Simulation summary

monoclinic Mo$_2$TiSi$_2$Ge$_4$ in C2 / LDA (remark: doubtful: it includes the strain energy of another functional's geometry) / enthalpy of formation -0.3 eV/atom
monoclinic SnInAg in P2/m / optPBE-vdW (remark: doubtful: it includes the strain energy of another functional's geometry) / enthalpy of formation 0.1 eV/atom
orthorhombic dicopper tin trisulfide (Cu$_2$SnS$_3$) in Fdd2 / PBEsol+D3(BJ) (remark: doubtful: it includes the strain energy of another functional's geometry) / enthalpy of formation -0.4 eV/atom; vs expt.: Cu2SnS3 (phase not stated): formation enthalpy = -242.6 kJ/mol (298 K, EMF)
monoclinic Mo$_2$W$_3$S$_5$Se$_5$ in Cm / r2SCAN+D3(BJ) / enthalpy of formation -0.8 eV/atom
tetragonal CuAuPt$_4$Co$_2$ in P4mm / LDA (remark: doubtful: it includes the strain energy of another functional's geometry) / enthalpy of formation 0.0 eV/atom
Pd3Au3Ag3In4Sn2 in R3 / HSE06 / enthalpy of formation -0.3 eV/atom
tetragonal AgBa$_2$O$_4$ in I4/mmm / PBEsol / enthalpy of formation -1.7 eV/atom
cubic Fe$_4$Si$_3$Ge in Im-3m / HSE06 (remark: doubtful: it includes the strain energy of another functional's geometry) / enthalpy of formation 0.2 eV/atom
tetragonal Ga$_3$NiLa in I-4m2 / PBEsol / enthalpy of formation -0.6 eV/atom
hexagonal SnAg$_3$ in P6$_3$/mmc / r2SCAN / enthalpy of formation 0.0 eV/atom; vs expt.: SnAg3 (Pmmn): formation enthalpy = -18.76 kJ/mol (298.15 K, solid-state EMF at 327-427 K)
orthorhombic Sn$_2$AuAgSc$_2$S$_8$ in Imm2 / LDA (remark: doubtful: it includes the strain energy of another functional's geometry) / enthalpy of formation -1.0 eV/atom
Cd4ZnHgS4Se2 in Cm / AM05 (remark: doubtful: it includes the strain energy of another functional's geometry) / enthalpy of formation -0.5 eV/atom